First-principles data

| Compound | Space group | Case | Theory | Remark | Theoretical bandgap energy [eV] | lab value |
|---|---|---|---|---|---|---|
| BiFO$_{3}$S | P2$_{1}$/m | (0 1 0) surface plane, 14.2 Å film | HSE12+SOC | - | 3.68 | - |
| At$_{2}$Pb | R$\bar{3}$m | - | HISS+SOC | - | 0.83 | - |
| BiO2 | C2/c | (110) surface, 5.9 Å film | r²SCAN | - | 0.00 | bulk BiO2 (C2/c): band gap 2.0 eV (powder) |
| Cd$_{2}$PoS | I$\bar{4}$2d | - | HISS+SOC | - | 0.60 | - |
| plumboselite (O$_{5}$Pb$_{3}$Se) | - | atomically thin sheet, 2 layers | rVV10 | - | 2.70 | - |
| Au3Sb2 | Pbam | (010) surface, 8.4 Å film | GGA-PBEsol | - | 0.00 | - |
| Mg$_{2}$Pb$_{2}$S$_{5}$Sn | R3m | (11$\bar{2}$0) surface plane, 7.9 Å film | HISS | doubtful: the cells may differ in a second way, such as a distortion that only some of them made, so their differences needn't come from the stated change | 2.69 | - |
| C$_{6}$Hf$_{5}$Sc | C2/m | - | HSE | - | 0.00 | - |